DFT results

HSE06 hybrid DFT run on Na3Ni3IO8 (space group R-3m) finished: computed least direct gap = 2.45 eV, computed band gap with spin-orbit coupling = 2.44 eV
HSE06 hybrid DFT run on ScCuGeSe3 (space group Cmcm) finished: computed least direct gap = 0.69 eV, computed band gap with spin-orbit coupling = 0.55 eV, computed least direct gap with spin-orbit coupling = 0.68 eV
r2SCAN+U run on V2Tl3LiCl9 (space group C2/m) finished: computed least direct gap = 0.20 eV, computed band gap with spin-orbit coupling = 0.19 eV
HSE06 hybrid DFT run on CuCsBrF2 (space group Cmcm) finished: computed least direct gap = 2.65 eV
GW (G0W0@r2SCAN) run on PdSeO3 (space group P2_1/m) finished: computed least direct gap = 3.14 eV, quasiparticle weight at valence top = 0.72, quasiparticle weight at conduction bottom = 0.74, computed band gap with spin-orbit coupling = 2.81 eV, computed least direct gap with spin-orbit coupling = 3.09 eV; vs observed: PdSeO3 (P21/m): optical gap 2.71 eV (nanostructure, 2 layers, UV-vis absorption)
r2SCAN+U run on brown phase CuNd2BaO5 (remark: 4f levels left out) finished: computed least direct gap = 2.73 eV
HSE06 hybrid DFT run on Co2MgBaF8 (space group P-1) finished: computed least direct gap = 4.86 eV
GW (G0W0@r2SCAN) run on BaB2F8 (space group C2/m) finished: computed least direct gap = 13.60 eV, quasiparticle weight at valence top = 0.84, quasiparticle weight at conduction bottom = 0.90, computed band gap with spin-orbit coupling = 13.59 eV, computed least direct gap with spin-orbit coupling = 13.60 eV
r2SCAN meta-GGA run on Ca3SiN3H (space group C2/c) finished: computed least direct gap = 2.96 eV
HSE06 hybrid DFT run on CrCsP2Se6S (space group C2) finished: computed least direct gap = 2.47 eV
HSE06 hybrid DFT run on RbAuI2Br2 (space group P21/c) finished: computed least direct gap = 1.70 eV, computed band gap with spin-orbit coupling = 1.50 eV, computed least direct gap with spin-orbit coupling = 1.57 eV
HSE06 hybrid DFT run on Cd2Cs2AsP (space group P4mm) finished: computed least direct gap = 1.00 eV, computed band gap with spin-orbit coupling = 0.87 eV
HSE06 hybrid DFT run on C12H10Cu3I3N6 (space group P-1) finished: computed least direct gap = 2.71 eV, computed band gap with spin-orbit coupling = 2.57 eV, computed least direct gap with spin-orbit coupling = 2.65 eV
r2SCAN+rVV10 run on TlCs2Sb (space group Imm2) finished: computed least direct gap = 0.68 eV, computed band gap with spin-orbit coupling = 0.11 eV
HSE06 hybrid DFT run on ZrSc2Li2S6 (space group C2/m) finished: computed least direct gap = 2.77 eV, computed band gap with spin-orbit coupling = 2.19 eV
HSE06 hybrid DFT run on BiIn2Se4 (space group P4/nnc) finished: computed least direct gap = 2.46 eV, computed band gap with spin-orbit coupling = 1.79 eV, computed least direct gap with spin-orbit coupling = 2.02 eV
HSE06 hybrid DFT run on ThMgRb2Te4 (space group P2/m) finished: computed least direct gap = 1.83 eV, computed band gap with spin-orbit coupling = 1.63 eV, computed least direct gap with spin-orbit coupling = 1.63 eV
r2SCAN+U+rVV10 run on PbCu6O8Se2Cl5 (space group C2/m) finished: computed least direct gap = 1.32 eV, computed band gap with spin-orbit coupling = 1.22 eV
r2SCAN+rVV10 run on Tl6SeI4 (space group P4/mnc) finished: computed least direct gap = 1.67 eV, computed band gap with spin-orbit coupling = 1.43 eV; vs observed: band gap 1.86 eV
HSE06 hybrid DFT run on TbSb2O4Cl (space group P4/mmm) (remark: 4f levels left out) finished: computed least direct gap = 2.46 eV, computed band gap with spin-orbit coupling = 1.67 eV, computed least direct gap with spin-orbit coupling = 2.44 eV
r2SCAN+rVV10 run on Ba4ZrSe6 (space group R-3c) finished: computed least direct gap = 1.87 eV
HSE06 hybrid DFT run on HgSe (space group Pnma) finished: computed least direct gap = 0.79 eV, computed band gap with spin-orbit coupling = 0.77 eV, computed least direct gap with spin-orbit coupling = 0.77 eV; vs observed: HgSe (F-43m): band gap 0.0 eV (zero-gap material)
HSE06 hybrid DFT run on CH6BeBr3P (space group Pc) finished: computed least direct gap = 5.91 eV, computed band gap with spin-orbit coupling = 5.82 eV
HSE06 hybrid DFT run on HfBa2F8 (space group Pnma) finished: computed least direct gap = 9.25 eV, computed band gap with spin-orbit coupling = 9.22 eV, computed least direct gap with spin-orbit coupling = 9.22 eV
HSE06 hybrid DFT run on GaNa2RbO3 (space group Cmcm) finished: computed least direct gap = 4.31 eV, computed band gap with spin-orbit coupling = 4.31 eV
HSE06 hybrid DFT run on C8H12Br4Se (space group P-1) finished: computed least direct gap = 3.43 eV, computed band gap with spin-orbit coupling = 3.30 eV
HSE06 hybrid DFT run on AlMgYSe4 (space group Imma) finished: computed least direct gap = 1.40 eV, computed band gap with spin-orbit coupling = 1.27 eV, computed least direct gap with spin-orbit coupling = 1.27 eV
HSE06 hybrid DFT run on C10H11F3O2S (space group P21) finished: computed least direct gap = 4.67 eV, computed band gap with spin-orbit coupling = 4.67 eV
HSE06 hybrid DFT run on TiGdBa3S6 (space group R-3c) finished: computed least direct gap = 2.11 eV
r2SCAN meta-GGA run on K2PdCl4F2 (space group I4/mmm) finished: computed least direct gap = 1.75 eV
HSE06 hybrid DFT run on PaMnAgS4 (space group Imma) finished: computed least direct gap = 1.85 eV, computed band gap with spin-orbit coupling = 1.70 eV
HSE06 hybrid DFT run on RbVP2S7 (space group C2) finished: computed least direct gap = 2.45 eV